DFT results

Compound; Space group; System; Functional; Remark; Result; measured
Cu2HfO3; P63cm; -; r²SCAN; -; ΔHf -2.05 eV per atom; -
LiSiBO4; I-4; -; r²SCAN; -; volume 9.4 Å³/atom; volume 9.29 Å³/atom (diffraction)
SrFeSi2O6; C2/c; -; r²SCAN+U; -; volume 11.8 Å³/atom; -
BiMoO4; P-1; -; r²SCAN+rVV10; -; volume 13.8 Å³/atom; -
ScZrMn3Co; P63mc; -; r²SCAN; the magnetic order is undecided; "largest atom-resolved magnetic moment 3.20 μ_B; μ_0M_s 0.34 T; absolute value of the spin polarization at EF 39 %; ferromagnetic stabilization energy relative to the lowest competing magnetic order -37 meV per magnetic atom"; -
Cu3NiAl4Se8; P-4; double counting: fixed, bands: pbesol, kelvin: 600; PBEsol+DMFT at 600 K with a fixed double counting; -; spectral weight on magnetic ions normalised to the total at the poorer edge of the DMFT energy gap, assigned 0 if there is no gap or a broad band sets it 4 %; -
Bi2VO4; P1; -; r²SCAN+U+rVV10; -; "crystallographic density Dx 7.76 g/cc; decomposition energy (negative if stable) 60 meV atom⁻¹; Fermi-level density of states 0.05 per eV per atom"; -
GdPaO4; R-3m; -; r²SCAN; -; bulk modulus B 199 GPa; -
MnCo7Al6; R-3; -; r²SCAN; -; "rigidity modulus 112 GPa; Young's modulus 280 GPa"; -
Fr2HgO2; P42/mnm; -; HSE06; -; calculated E_gap 2.91 eV; -
CeThO4; R-3m; -; r²SCAN; -; total magnetic moment per atom 0.00 μB/atom; -
YPtAs; P63/mmc; -; r²SCAN; -; bulk modulus B 121 GPa; -
FeGa; Pnma; -; r²SCAN; the magnetic order is undecided; "largest atom-resolved magnetic moment 2.64 μ_B; μ_0M_s 1.10 T; absolute value of the spin polarization at EF 47 %; ferromagnetic stabilization energy relative to the lowest competing magnetic order 1 meV per magnetic atom"; -
vanadium pentoxide; P4/nmm; -; r²SCAN+rVV10; -; bulk modulus B 63 GPa; V2O5 (Pmmn): bulk modulus 50 GPa
ScMgCCl; P63mc; -; r²SCAN; -; volume 16.8 Å³/atom; -
alpha-LiAlH4; P21/c; (100) surface; r²SCAN; -; surface energy per unit area 0.22 J/m^2; -